DFT results

Nb3SeS5 in #146 | rev-vdW-DF2 | calculated energy band gap: 0.0 eV
C16 Zr2Ni, +2.25% [110] uniaxial strain | HSE06 | calculated energy band gap: 0.0 eV [lab value: unstrained Zr2Ni (I4/mcm): band gap 0 eV (a metal, no gap)]
In2Al5P3As4 in #160 | PBEsol | calculated energy band gap: 1.2 eV
CuGaS2 in R-3m | DD-PBE0 | calculated energy band gap: 1.5 eV [lab value: CuGaS2 (chalcopyrite, I-42d): band gap 2.4 eV (300 K)]
K4OCl2 in #139 | LDA | calculated energy band gap: 0.8 eV
Pb3SnSe3Te in #160, ε_biax = -2% in the (0001) plane | HSE06 | calculated energy band gap: 0.6 eV
LiIrS2 in #166 | HSE06 | calculated energy band gap: 2.1 eV
ZnCN2 in #166 | HSE06 | calculated energy band gap: 3.5 eV [lab value: ZnCN2 (I-42d): band gap 4.32 eV (indirect gap)]
L12 TiPt3 in Pm-3m, -1% uniaxial strain along [111] | LAK | calculated energy band gap: 0.0 eV
IrB in P-6m2 | HSEsol | calculated energy band gap: 0.0 eV
CaAuCuSi2 in I-4m2 | HSE06 | calculated energy band gap: 0.0 eV
KNaSnPbBr6 in R3 | HSE06 | calculated energy band gap: 3.0 eV
Ge3Si2C3 in #42 | MS2 | calculated energy band gap: 0.4 eV
LuAlO3 in R32 | optB88-vdW | calculated energy band gap: 4.3 eV
Ca3Zn3BiAs2H3 in R3 | r2SCAN+SOC | calculated energy band gap: 1.3 eV
Ga2AlN3 in #119, 7.5 GPa | evGW@r2SCAN | calculated energy band gap: 4.7 eV [lab value: Ga2AlN3 (alloy, P63mc): band gap 4.09 eV (film, photoluminescence peak)]
Au2TiAl in #225 | HSE06 | calculated energy band gap: 0.0 eV
rhombohedral BiAlO3, +4.5% shear deformation between [1-100] and [11-20] | HSE06 | calculated energy band gap: 3.9 eV
NaBiF4 in #141, in the AgBiF4 lattice | HSE06 | calculated energy band gap: 6.0 eV
TiCu5 in #65 | HISS | calculated energy band gap: 0.0 eV
NaAgF2 in #11, +1% [100] uniaxial strain | LDA | calculated energy band gap: 0.7 eV
MgSc2SeS2Te in #1 | HSE06 | calculated energy band gap: 2.5 eV
Li3AgIn2Cl6 in #5 | HSE06 | calculated energy band gap: 3.6 eV
MgGeAsP in I212121 | r2SCAN+D3(BJ) | calculated energy band gap: 1.6 eV
Ru2IrAg in #47 | HSE06 | calculated energy band gap: 0.0 eV
CsHgInCl6 in #149 | HSE06 | calculated energy band gap: 4.2 eV
La6AsP3Se2 in C2 | HSE06 | calculated energy band gap: 0.0 eV
Au3NbTe4 in #215, ε_biax = -3% in the (110) plane | HSE06 | calculated energy band gap: 1.4 eV
Mg2PdAl in #194 | HSE06 | calculated energy band gap: 0.0 eV
CdHg5Se2Te4 in #5 | PBE0 | calculated energy band gap: 0.4 eV
Ca2AgY in P4mm | PBEsol | calculated energy band gap: 0.0 eV
Mg2ZrTiO6 in C2/m | LDA | calculated energy band gap: 2.2 eV